{"formula": "Sn6Si3Ge", "sg": "R3m", "case": "+0.5% uniaxial strain along [11-20]", "xc": "PBEsol", "frequency of the lowest Γ-point optical mode (negative values denote imaginary frequencies) [1/cm]": 29.31}
{"formula": "Na3TeF", "sg": "Pm-3m, No. 221", "case": "-2.4% biaxial strain parallel to (001), zero out-of-plane strain", "xc": "PBEsol", "remark": "without LO-TO splitting", "highest optical phonon frequency at Γ [1/cm]": 296}
{"formula": "AsSBr", "sg": "P21/m", "xc": "HSE06+D3", "calculated electronic band gap [eV]": 1.93, "experiment": "AsSBr (phase not stated): optical gap = 2.67 eV (absorption edge)"}
{"formula": "niobium subnitride", "sg": "P63/mmc, No. 194", "xc": "HSE12s+SOC", "electronic DOS in a window of about ±0.2 eV centered on the Fermi energy [states/eV per atom]": 0.471}
{"formula": "Al2TiMg5", "sg": "C222, No. 21", "xc": "LDA", "cell volume per atom [A^3/atom]": 18.9}
{"formula": "chalcopyrite magnesium silicon arsenide", "sg": "I-42d, No. 122", "xc": "HSE06", "calculated electronic band gap [eV]": 1.84, "experiment": "band gap = 1.83 eV"}
{"formula": "In2ScN3", "sg": "P-3m1, No. 164", "case": "-1.5% (0001) biaxial strain", "xc": "PBEsol", "E_strained − E_unstrained [meV atom⁻¹]": 7.759, "average in-plane stress (tensile positive) [GPa]": -6.753}
{"formula": "GaNb2Ti", "sg": "P4/mmm, No. 123", "xc": "PBEsol", "enthalpy of formation [eV/atom]": -0.27}
{"formula": "Cs2ZnF5", "sg": "P4/mmm", "case": "+2% biaxial strain in the (001) plane, other dimensions held", "xc": "WC", "remark": "doubtful: the average over energy may be far from the value at the Fermi level itself, and can even change the other way", "electronic DOS in a window of about ±0.2 eV centered on the Fermi energy [states/eV per atom]": 0.885}
{"formula": "CV2", "sg": "P-3m1", "case": "+1.8% shear strain between [0001] and [1-100]", "xc": "HSE06", "frequency of the lowest Γ-point optical mode (negative values denote imaginary frequencies) [1/cm]": 184.2}
{"formula": "Hg3Cd4MgS8", "sg": "P3m1, No. 156", "xc": "PBEsol", "cell volume per atom [A^3/atom]": 24.7}
{"formula": "In4BP5", "sg": "R3m, No. 160", "case": "at the lattice parameters of Ga4BP5", "xc": "PBEsol", "remark": "without LO-TO splitting", "highest optical phonon frequency at Γ [1/cm]": 817}